Calculated properties

Q: What does HISS give for Ir4P4Te3S [R3] (-1.5% biaxial strain in the (0001) plane)?
A: The calculated bandgap is 1.9 eV.

Task: estimate the PBEsol+DMFT result for palladium silver gold oxide (Pd3AgAu2O6) [P2/m].
Answer: calculated bandgap 0.0 eV

Task: estimate the mBJ result for SiSn [Pmma] (+2.4% biaxial strain in the (001) plane) (remark: doubtful: the gap is so narrow that the bands may be crossed or inverted).
Answer: calculated bandgap 0.1 eV

Task: estimate the HISS result for intermetallic Mn2FeIn [P4/mmm].
Answer: calculated bandgap 0.0 eV

Q: What does HSE06 hybrid DFT give for In6GaP4As3 [R3m]?
A: The calculated bandgap is 0.8 eV.

Task: estimate the HSE06 hybrid DFT result for SiGe [I212121].
Answer: calculated bandgap 1.0 eV
When Si0.5Ge0.5 (alloy, amorphous) is measured, the optical gap is 1.45 eV (film, hydrogenated a-Si,Ge:H, about 50 at.% Ge, glow discharge, Tauc plot).

Q: What does LDA (VWN) give for CsPbBr3 [R-3c]?
A: The calculated bandgap is 1.9 eV.

Q: What does SOGGA11 give for SnSi2Ge4C [Pm]?
A: The calculated bandgap is 0.0 eV.

Task: estimate the r²SCAN+rVV10 result for Sn3HfO8 [Immm] (on the lattice of Sn3GeO8).
Answer: calculated bandgap 3.3 eV

Q: What does DFT-LDA give for Mg4ZnTe5 [R3m]?
A: The calculated bandgap is 1.5 eV.

Task: estimate the HSE06 hybrid DFT result for Be2Cd2Se3S [Cm] (on the lattice of Be2Zn2Se3S).
Answer: calculated bandgap 3.0 eV

Q: What does HSE06 hybrid DFT give for indium gallium aluminum arsenide (InGa2Al3As6) [P3m1] (remark: doubtful: the cell isn't fully relaxed)?
A: The calculated bandgap is 1.4 eV.

Task: estimate the HSE06 hybrid DFT result for B19 PtV (+4.5% uniaxial strain along [001], other dimensions held).
Answer: calculated bandgap 0.0 eV

Task: estimate the DFT (PBEsol) result for NaCuGaBO4 [I-4].
Answer: calculated bandgap 0.3 eV

Q: What does DD-r²SCANH give for Li2ReCl6 [R-3]?
A: The calculated bandgap is 4.3 eV.

Task: estimate the PBEsol+D3(BJ) result for Al4GaAs3Sb2 [R3m].
Answer: calculated bandgap 0.5 eV

Q: What does PBE0 give for sodium rhodium sulfide (NaRhS2) [P-3m1] (+2% uniaxial strain along [11-20], other dimensions held)?
A: The calculated bandgap is 2.7 eV.

Task: estimate the r2SCAN meta-GGA result for epsilon-indium monoselenide (+2.4% uniaxial strain along [0001], other dimensions held).
Answer: calculated bandgap 1.0 eV
Measurements on unstrained InSe (P-6m2) find a band gap of 1.31 eV (4 K, near-band-edge photoluminescence peak).

Task: estimate the r²SCAN+D3(BJ) result for PS [C2/c] (at 2 GPa).
Answer: calculated bandgap 1.9 eV

Q: What does HISS give for NbTaSrCa3O9 [P3m1]?
A: The calculated bandgap is 5.3 eV.

Q: What does DFT (PBEsol) give for intermetallic Ir2PtCuAl4 [C222]?
A: The calculated bandgap is 0.0 eV.

Q: What does revM06 give for CaSiTeO6 [P-6c2] (+4.5% uniaxial strain along [0001], other dimensions held)?
A: The calculated bandgap is 7.4 eV.

Task: estimate the r2SCAN meta-GGA result for AsP3 [R3].
Answer: calculated bandgap 1.3 eV

Q: What does HSE12 give for B4PAsSb2 [I-42m]?
A: The calculated bandgap is 1.5 eV.